First-principles data

Calculations on GaBSb2 (R3m) with GGA-PBEsol yield a V/N of 23 Å³/atom.
With r²SCAN, we obtain for SnCs2BrClI4 (I4mm) a V/N of 43 Å³/atom.
With GGA-PBE, we obtain for ordered Na0.75Li0.25C (Pmm2) a V/N of 17 Å³/atom.
Calculations on NiCoGeSi (Pmc2_1) with MACE-MPA-0 (machine-learned potential) yield a V/N of 13 Å³/atom.
With GGA-PBE, we obtain for ordered PbS0.5Se0.5 (R-3m) a V/N of 29 Å³/atom.
With MACE-MPA-0 (machine-learned potential), we obtain for ordered Ga0.5Al0.5Sb (Cm) a V/N of 24 Å³/atom.
With GGA-PBE, we obtain for Cd4Se2TeS (Pm) a V/N of 30 Å³/atom.
Calculations on Zn3MgSi4N8 (P1) with PET-OMat-S (machine-learned potential) yield a V/N of 11 Å³/atom.
With MACE-MPA-0 (machine-learned potential), we obtain for CaSrAsH (Pmmm) a V/N of 24 Å³/atom.
With MACE-MPA-0 (machine-learned potential), we obtain for Nb2ZrHfO8 (Pm) a V/N of 11 Å³/atom.
In the lab, InSb (F-43m) shows a volume of 33.98 Å³/atom (diffraction). Calculations on wurtzite indium antimonide with PET-OMAD-S (machine-learned potential) yield a V/N of 35 Å³/atom.
Calculations on Pb3SeTe2 (P-3m1) with PET-OMat-S (machine-learned potential) yield a V/N of 34 Å³/atom.
Calculations on ThNa2F6 (P-62m) with GGA-PBEsol yield a V/N of 13 Å³/atom.
Measurements on TaS2 (Fmm2) find a volume of 35.06 Å³/atom (diffraction). With PBE+D3(BJ), we obtain for 3R-TaS2 (R3m) a V/N of 19 Å³/atom.
With rev-vdW-DF2, we obtain for AlPN2 (C2/m) a V/N of 12 Å³/atom.
With GGA-PBE, we obtain for NbTaNa2S6 (R3) a V/N of 22 Å³/atom.